* InMgCa (P4/nmm, #129), at 3 GPa: PBEsol (remark: without LO-TO splitting) maximum zone-center phonon frequency (no LO-TO splitting) 263 1/cm
* AlIn2P2Sb (P3m1, #156): r²SCAN (remark: without LO-TO splitting) maximum zone-center phonon frequency (no LO-TO splitting) 353 1/cm
* Cu2AgMg (I-4m2, #119): PET-OMAD-S (machine-learned potential) (remark: without LO-TO splitting) maximum zone-center phonon frequency (no LO-TO splitting) 286 1/cm
* Al2Ru (I4/mmm, #139): r²SCAN (remark: without LO-TO splitting) maximum zone-center phonon frequency (no LO-TO splitting) 457 1/cm
* Zn2MgSrGe2 (P-3m1, #164), -1.6% biaxial strain in the (0001) plane: PBEsol (remark: without LO-TO splitting) maximum zone-center phonon frequency (no LO-TO splitting) 237 1/cm
* Na2InGaS4 (I-4): MACE-MPA-0 (machine-learned potential) (remark: without LO-TO splitting) maximum zone-center phonon frequency (no LO-TO splitting) 326 1/cm
* PdTi2ScN (I4/mcm, #140): SevenNet-0 (machine-learned potential) (remark: without LO-TO splitting) maximum zone-center phonon frequency (no LO-TO splitting) 393 1/cm
* Fe2RuGa3 (P4/mmm): r²SCAN (remark: doubtful: it relaxed to a cell whose proportions differ from the given one's by over 8%; without LO-TO splitting) maximum zone-center phonon frequency (no LO-TO splitting) 243 1/cm
* GaMnGe (P4/nmm, #129): HSE06 (remark: without LO-TO splitting) maximum zone-center phonon frequency (no LO-TO splitting) 241 1/cm
* Ag3Pt (Pm-3m, #221): EAM (force field) (remark: without LO-TO splitting) maximum zone-center phonon frequency (no LO-TO splitting) 193 1/cm
* In7PAs6 (R3m, #160), -2% uniaxial strain along [11-20]: SevenNet-0+D3(BJ) (machine-learned potential) (remark: without LO-TO splitting) maximum zone-center phonon frequency (no LO-TO splitting) 313 1/cm
* Zn4MgS4Se (R3m, #160): r²SCAN (remark: without LO-TO splitting) maximum zone-center phonon frequency (no LO-TO splitting) 392 1/cm
* CaMgZn2In (I-4m2): HSE03 (remark: without LO-TO splitting) maximum zone-center phonon frequency (no LO-TO splitting) 224 1/cm
* AgLiZrHf (P4mm, #99): PBEsol (remark: without LO-TO splitting) maximum zone-center phonon frequency (no LO-TO splitting) 360 1/cm
* InZnPd10 (C2/m, #12): MACE-MPA-0 (machine-learned potential) (remark: without LO-TO splitting) maximum zone-center phonon frequency (no LO-TO splitting) 201 1/cm
* Cu3K3P2 (R-3m, #166): PBEsol (remark: without LO-TO splitting) maximum zone-center phonon frequency (no LO-TO splitting) 376 1/cm
* SrBi2S6 (P-31m), +2% uniaxial strain along [1-100], other dimensions held: SevenNet-l3i5 (machine-learned potential) (remark: without LO-TO splitting) maximum zone-center phonon frequency (no LO-TO splitting) 255 1/cm
* tetragonal silver thiogallate, +1.5% biaxial strain in the (110) plane: r²SCAN (remark: without LO-TO splitting) maximum zone-center phonon frequency (no LO-TO splitting) 351 1/cm; vs experimental value: unstrained AgGaS2 (I-42d): highest zone-centre phonon = 368 cm⁻¹ (a transverse E mode)
* Ag2PbSiTe4 (I-42m), on the lattice of Ag2CdSiTe4: MACE-MPA-0 (machine-learned potential) (remark: without LO-TO splitting) maximum zone-center phonon frequency (no LO-TO splitting) 325 1/cm
* rhombohedral ZIS: rVV10 (remark: without LO-TO splitting) maximum zone-center phonon frequency (no LO-TO splitting) 341 1/cm
* CdPb3Te4 (Pmmm, #47), +1% biaxial strain in the (001) plane: PET-OMAD-S (machine-learned potential) (remark: without LO-TO splitting) maximum zone-center phonon frequency (no LO-TO splitting) 112 1/cm
* Sr4GeSI2 (P2/m): optB88-vdW (remark: without LO-TO splitting) maximum zone-center phonon frequency (no LO-TO splitting) 191 1/cm
* Al2B3N5 (R3m, #160), at 10 GPa: PBEsol (remark: without LO-TO splitting) maximum zone-center phonon frequency (no LO-TO splitting) 1241 1/cm
* Ge4SSeTe2 (R3m, #160), at 3 GPa: PBEsol (remark: without LO-TO splitting) maximum zone-center phonon frequency (no LO-TO splitting) 230 1/cm
* AuPdPtHf (I-4m2, #119), on the lattice of HfPtPdCu: r²SCAN (remark: without LO-TO splitting) maximum zone-center phonon frequency (no LO-TO splitting) 198 1/cm
* 2H-barium nickelate, +3% biaxial strain in the (0001) plane, other dimensions held: r²SCAN (remark: without LO-TO splitting) maximum zone-center phonon frequency (no LO-TO splitting) 630 1/cm
* NiPtCo2Cu2 (P4/mmm, #123), -1% biaxial strain in the (001) plane: EAM (force field) (remark: without LO-TO splitting) maximum zone-center phonon frequency (no LO-TO splitting) 289 1/cm
* strontium phosphide (P-3m1, #164): PBEsol (remark: without LO-TO splitting) maximum zone-center phonon frequency (no LO-TO splitting) 226 1/cm
* AuGaSe2 (I-42d): PET-MAD-S 1.6 (machine-learned potential) (remark: without LO-TO splitting) maximum zone-center phonon frequency (no LO-TO splitting) 236 1/cm
* Au2Ca2PSb (P3m1, #156), at 2 GPa: r²SCAN (remark: without LO-TO splitting) maximum zone-center phonon frequency (no LO-TO splitting) 215 1/cm
* CdAl4P4Se (R3m): r²SCAN (remark: without LO-TO splitting) maximum zone-center phonon frequency (no LO-TO splitting) 461 1/cm
* PbRhNb (F-43m, #216): PBEsol (remark: without LO-TO splitting) maximum zone-center phonon frequency (no LO-TO splitting) 209 1/cm